DFT results

Formula & Symmetry & Case & Functional & Remark & Result & lab value \\
\hline
ordered In$_{0.75}$Ga$_{0.25}$Te$_{0.375}$Se$_{0.625}$ & Pm, no. 6 & -2% biaxial strain in the (001) plane & DFT-LDA & - & computed electronic band gap 0.20 eV & - \\
Si2CGe & Pmm2 & +2.25% shear strain between [100] and [001] & GGA-PBE & - & density of states N(E) averaged over approximately E$_F$ ± 0.2 eV 0.134 states/eV per atom; E$_{strained}$ − E$_{unstrained}$ 2.435 meV/atom; shear stress τ 2.192 GPa & - \\
PtBrCl & Cc, no. 9 & - & rev-vdW-DF2 & - & cell volume per atom 25.2 Å3/atom & - \\
As2Br2TiZr & - & sheet & DFT-LDA & - & computed electronic band gap 0.00 eV & - \\
B2 MnPd & Pm-3m & - & GGA-PBE & - & density 8.938 g/cc; avg. NN distance r$_{NN}$ 2.690 angstrom; unit-cell edge length a 3.106 angstrom; average of the 8 shortest interatomic distances from the Pd site 2.690 angstrom & a = 3.16 Å (β, CsCl type, approximate) \\
4H-Ge & P63/mmc & +2.25% shear strain between [1-100] and [0001] & GGA-PBEsol & without LO-TO splitting & highest-frequency Γ mode without LO–TO splitting 290 cm⁻¹ & unstrained Ge (Fd-3m): highest zone-centre phonon 301 cm⁻¹ (Raman spectroscopy) \\
ScGe2SbTe5 & P3m1 & - & HSE & - & computed electronic band gap 0.62 eV & - \\
Ru$_4$Pt$_2$NiAl$_7$ & P4mm, no. 99 & at 4 GPa & r²SCAN & - & unit-cell edge length a 3.001 angstrom; lattice constant c 20.34 angstrom; density 9.444 g/cc; avg. NN distance r$_{NN}$ 2.538 angstrom; distance from aluminum to the closest atom in its first coordination shell 2.469 angstrom; d$_{max}$ from Al to its first coordination shell 3.160 angstrom & - \\
NbS$_2$ & - & free-standing 2D crystal & GGA-PBEsol & - & WF 6.11 eV & - \\
Zr2TlC & P63/mmc & +3% biaxial strain in the (11-20) plane & GGA-PBEsol & - & cell volume per atom 18.8 Å3/atom & - \\
ordered PbZr$_{0.5}$Ti$_{0.5}$O$_3$ & I4mm, no. 107 & +2% uniaxial strain along [100] & GGA-PBE & - & E$_{strained}$ − E$_{unstrained}$ 2.501 meV/atom; uniaxial stress (+ tensile, − compressive) 2.974 GPa & - \\
Mg2ZnO3 & P-3m1 & -0.5% uniaxial strain along [0001] & GGA-PBE & - & cell volume per atom 9.9 Å3/atom & - \\
Na$_2$Nb$_3$S$_6$ & R32, no. 155 & +2% uniaxial strain along [0001] & PET-MAD-S 1.6 (machine-learned potential) & - & cell volume per atom 20.0 Å3/atom & - \\
CdTiO$_3$ & R3c, no. 161 & - & SevenNet-0+D3(BJ) (machine-learned potential) & - & Voigt–Reuss–Hill shear modulus 51.61 GPa; Young's modulus (Voigt–Reuss–Hill average) 137.0 GPa; stiffness matrix element C11 263.2 GPa; stiffness matrix element C12 133.6 GPa; stiffness matrix element C13 79.90 GPa; stiffness matrix element C33 150.5 GPa & CdTiO3 (perovskite, Pnma): shear modulus 98 GPa (isotropic aggregate) \\
RbAu3PI & P3m1 & - & DFT-LDA & doubtful: it relaxed to a cell whose proportions differ from the given one's by over 8% & cell volume per atom 27.8 Å3/atom & - \\
Al2PAs & Cm & - & GGA-PBE & - & polycrystalline P-wave velocity 6.653 km s⁻¹; S-wave velocity of the polycrystalline material 3.804 km s⁻¹; θ$_D$ from elastic constants 448.1 K & - \\